LuAl3O6 (R3), on the lattice of GaAl3O6 | DFT-r2SCAN | calculated direct gap Eg,dir 6.662 eV
molybdenum ditelluride, isolated sheet | LAK | lowest optical phonon frequency at Γ (imaginary shown as negative) 115.0 1/cm
rhombohedral ScInGa₂O₆ (R3, rhombohedral) | DFT-r2SCAN | calculated VBM–CBM gap 3.5 eV
rhombohedral alumina (R3m, rhombohedral) | DFT (LDA) | V/N 9 Å^3/atom [experiment: Al2O3 (R-3c): volume 8.50 Å³/atom (diffraction)]
monoclinic In₃GaAlSb₅ (Cm, monoclinic), (100) in-plane biaxial strain of +1.5% | PET-OMat-S+D3(BJ) (machine-learned potential) | V/N 33 Å^3/atom
AlGaO3 (R-3), +3% biaxial strain in the (0001) plane, other dimensions held | DFT-PBE | calculated VBM–CBM gap 3.4 eV [experiment: AlGaO3 (alloy, R-3c): band gap 6.45 eV (film, XPS energy-loss onset)]
rhombohedral Ti₂NbRu₄Al (R3̄m, rhombohedral) | PET-OMat-S (machine-learned potential) (remark: without LO-TO splitting) | top zone-centre optical mode 299 1/cm
tetragonal YRu₂Si₂ (I4/mmm, tetragonal) | DFT-PBE | density of states within about 0.2 eV of the Fermi energy 0.502 states/eV per atom
orthorhombic MgFeF₄ (Cmmm, orthorhombic) | B3LYP | net spin moment 0.7 μB/atom
trigonal Ta₅V₅N₁₂ (P321, trigonal) | MACE-MPA-0 (machine-learned potential) | lowest optical phonon frequency at Γ (imaginary shown as negative) 65.91 1/cm
LiSbO2 (Pmma), +1% biaxial strain in the (001) plane | DFT-PBE | calculated VBM–CBM gap 1.6 eV
tetragonal hafnium oxide, pressure: 9 GPa | GW (G0W0 from PBE) | calculated VBM–CBM gap 6.3 eV [experiment: HfO2 (phase not stated) at ambient pressure: band gap 5.8 eV]
orthorhombic SrCaSi (Pnma, orthorhombic) | vdW-DF2 | calculated VBM–CBM gap 0.5 eV
orthorhombic Nb₃CN₂ (Pmmn, orthorhombic) | DFT-PBE | V/N 11 Å^3/atom
hexagonal YNb (P6̄m2, hexagonal) | DFT-PBEsol | bulk modulus B 87 GPa
monoclinic Sc₃InGa₂N₆ (C2/c, monoclinic) | DFT-r2SCAN (remark: doubtful) | harmonic average of the effective mass of holes over crystal directions 0.718 m₀
TaSnSe₄, isolated sheet, uniaxial Δa/a0 = -1.5%, with a the shortest lattice vector | DFT-PBE | density of states within about 0.2 eV of the Fermi energy 0.404 states/eV per atom | E_strained − E_unstrained 1.321 meV atom⁻¹ | in-plane uniaxial stress (+ tensile, − compressive) -0.751 N/m
rhombohedral ScInGaAlO₆ (R3, rhombohedral), +3% biaxial (0001) strain at constant perpendicular cell length | DFT-PBEsol | nearest-neighbor distance averaged over all atoms 2.010 angstrom | shortest center-to-vertex distance in the In coordination polyhedron 2.127 angstrom | longest In–neighbour distance in the first coordination sphere 2.329 angstrom
hexagonal InAlO₃ (P6₃/mmc, hexagonal), in the InGaO₃ lattice | DFT-PBEsol | bulk modulus B 153 GPa
CdMnS2 (Cm), -0.8% uniaxial strain along [010] | DFT-PBEsol | a 6.850 angstrom | unit-cell edge length b 3.978 angstrom | cell parameter along the c axis 6.547 angstrom | calculated density 4.310 g/cm^3 | nearest-neighbor distance averaged over all atoms 2.391 angstrom | shortest center-to-vertex distance in the S coordination polyhedron 2.354 angstrom
monoclinic Si₄CSn₃ (Pm, monoclinic) | DFT (LDA) | density of states within about 0.2 eV of the Fermi energy 0.183 states/eV per atom
tetragonal TaNbIr₂ (P4/mmm, tetragonal), (001) in-plane biaxial strain of +1.6% | DFT-PBEsol | lowest optical phonon frequency at Γ (imaginary shown as negative) 87.73 1/cm
ScInN2 (P4/mmm) | DFT-PBE | lowest optical phonon frequency at Γ (imaginary shown as negative) 138.5 1/cm
15R-silicon carbide, (0001) in-plane biaxial strain of +1.5% | DFT-PBEsol | harmonic average of the effective mass of holes over crystal directions 0.505 m₀ [experiment: SiC (6H, P63mc): hole mass 1 m_e (p-type, Hall measurements)]
zinc-blende ZnO, (111) in-plane biaxial strain of -1% | GW (G0W0 from PBE) | calculated VBM–CBM gap 1.7 eV [experiment: unstrained ZnO (zinc blende, F-43m): band gap 3.27 eV]
hexagonal GaBNP (P6̄m2, hexagonal), +2.4% axial strain along [112̄0] at fixed cross-section | HSE06@PBE | calculated direct gap Eg,dir 1.001 eV
monoclinic HfGeN₂ (C2/m, monoclinic) | DFT-r2SCAN | V/N 13 Å^3/atom
monoclinic Bi₃InSeTe₅ (Cm, monoclinic) | HSE06@PBE | calculated VBM–CBM gap 0.8 eV
MoW3Se8, sheet | LAK | effective mass of electrons 0.37 m₀
WMoTeSe3 (P1), +1% uniaxial strain along [001] | GLLB-SC | harmonic average of the effective mass of holes over crystal directions 1.090 m₀
monoclinic Ru₂CoNi (P2/m, monoclinic) | DFT-PBEsol | a 2.541 angstrom | unit-cell edge length b 4.221 angstrom | cell parameter along the c axis 4.615 angstrom | calculated density 10.78 g/cm^3 | nearest-neighbor distance averaged over all atoms 2.488 angstrom | cell angle beta (conventional cell) 95.56 °
trigonal Cd₂AsBr (P3m1, trigonal) | DFT-PBE | bulk modulus B 19 GPa